DFT-LDA predicts that GaB₂P₂Sb (No. 156) has a calculated energy gap of 0.17 eV.
HSE06 hybrid DFT predicts that LiNbO3-type ZnSnO3 (R3c) (+3% uniaxial strain along [1-100]) has a calculated energy gap of 2.99 eV. Experiment gives unstrained ZnSnO3 (R3c) a band gap of 3.4 eV.
HSE06 hybrid DFT gives ScRbK₂I₆ (No. 146) (in the K₂RbYI₆ lattice) a calculated energy gap of 3.92 eV.
HISS gives Sc₂C (No. 166) (remark: doubtful) a calculated energy gap of 0.28 eV.
HSE06 hybrid DFT gives Pt₃YP (No. 99) ((001) in-plane biaxial strain of -1%) a calculated energy gap of 0.00 eV.
HSE06 hybrid DFT predicts that SnPb₂STe₂ (No. 156) (+1.6% equibiaxial strain in (0001), other strain components zero) has a calculated energy gap of 0.90 eV.
r2SCAN+D3(BJ) gives HfSe₂ (No. 166) ((0001) in-plane biaxial strain of +3%) (remark: doubtful: two programs disagree under rev-vdW-DF2) a calculated energy gap of 0.87 eV. Experimentally, unstrained HfSe2 (phase not stated) has a band gap of 1.13 eV (single crystal, 298 K, indirect, E perpendicular to c, optical transmission).
evGW0@PBEsol predicts that TlInCd2F4Cl2 (I4mm) (at 4 GPa) has a calculated energy gap of 3.51 eV.
HSE06 hybrid DFT predicts that Cs₃TeO₄F (No. 215) (+3% equibiaxial strain in (111), other strain components zero) has a calculated energy gap of 4.99 eV.
DFT (PBEsol) predicts that Pb₂SrCs₂Se₄ (No. 12) has a calculated energy gap of 1.09 eV.
AM05 gives NiCu₅Pt₂ (No. 139) ((100) in-plane biaxial strain of +2%) a calculated energy gap of 0.00 eV.
HISS predicts that MgSrF₄ (No. 88) has a calculated energy gap of 10.25 eV.
DFT (PBEsol) predicts that Ca2Zn3Se4Te (Imm2) has a calculated energy gap of 0.95 eV.
DFT-LDA predicts that IrGe (P63/mmc) has a calculated energy gap of 0.00 eV. As measured, IrGe (B13, MnP type, Pnma) has a band gap of 0 eV (a metal, no gap).
HSE12s+SOC predicts that InZnPtBa (No. 160) (+1.5% [0001] uniaxial strain, lateral dimensions fixed) has a calculated energy gap of 0.00 eV.
rVV10 predicts that ordered InSe₀.₇₅S₀.₂₅ (No. 160) (external pressure of 0.5 GPa) (remark: doubtful: the gap is so narrow that the bands may be crossed or inverted) has a calculated energy gap of 0.14 eV.
AM05 gives Co2B (I4/mcm) a calculated energy gap of 0.00 eV. In the lab, it shows a band gap of 0 eV (a metal, no gap).
LDA (VWN) predicts that ordered Mg₀.₅Cd₀.₂₅Zn₀.₂₅O (No. 166) (external pressure of 10 GPa) has a calculated energy gap of 2.04 eV.
optPBE-vdW gives Sn₃SSe₅ (No. 156) a calculated energy gap of 0.55 eV. Experimentally, Sn3SSe5 (alloy, P-3m1) has an optical gap of 1.41 eV (300 K, piezoreflectance).
HSE06 hybrid DFT predicts that Lu2C3N6 (R32) has a calculated energy gap of 4.96 eV.
r2SCAN+D4 gives MgP (No. 189) a calculated energy gap of 0.00 eV.
HSEsol gives NbHfC₂ (No. 166) a calculated energy gap of 0.00 eV.
HSE06 hybrid DFT predicts that Hg2InAlI4 (P1) has a calculated energy gap of 1.87 eV.
r2SCAN meta-GGA gives ordered In₀.₂₅Al₀.₇₅N (No. 6) a calculated energy gap of 2.62 eV.